Computed values

Compound & Space group & System & Functional & Remark & Result & observed \\
\hline
ordered Si1.5Ge1.5N4 & R-3m, no. 166 & - & PBEsol & - & average electron effective mass 0.37 m_0 & - \\
Fe3Sn & Fm-3m & - & SevenNet-0 (machine-learned potential) & - & volume 13.7 Å³ per atom & Fe3Sn (P63/mmc): volume = 13.98 Å³/atom (diffraction) \\
W2Se3Te & Pmn21 & sheet, 1 layer & r2SCAN & - & directionally averaged hole effective mass (harmonic mean) 0.462 m_0 & - \\
CoPtSi2(010) & Pmc2_1, no. 26 & film thickness 5.9 Å & PBE & - & mean density of states in a window of roughly ±0.2 eV centred on EF 0.466 states/eV per atom & - \\
TiBiRu2O6 & R3 & - & MACE-MPA-0 (machine-learned potential) & - & bulk modulus K 186 GPa & - \\
C-type lutetium disilicate(110) & - & film thickness 10.6 Å & PBE & - & CBM depth below vacuum 2.49 eV & - \\
ordered Ta0.5Nb0.5C & P4/mmm, no. 123 & Ti_Nb, 1 out of 8 & r2SCAN & doubtful & substitution energy E_sub -0.91 eV & - \\
C14 SrMg2 & P63/mmc & (10-10) surface, 16.8 Å film & PBE & - & vacuum work function 2.80 eV & - \\
LaSiGeTaO8(100) & I-4m2, no. 119 & film thickness 6.9 Å & HSE06@PBE & - & calculated band gap 4.82 eV & - \\
CoAlO3(0001) & R-3, no. 148 & film thickness 8.6 Å & PET-OMAD-S (machine-learned potential) & - & E_surf 1.56 J m-2 & - \\
yttrium sesquioxide(0001) & R-3c, no. 167 & film thickness 7.6 Å & HSE06 & - & calculated min. direct gap 4.004 eV & bulk Y2O3 (bixbyite, Ia-3): band gap = 5.5 eV \\
ordered TiSi0.5Ge0.5 & Pmmm, no. 47 & V_Ti^{0} (site 1 of 2), 32-site supercell & PBE & - & mean outward displacement of first-shell atoms from the defect site -0.059 Å; displacement d_max of the most displaced host atom 0.122 Å & - \\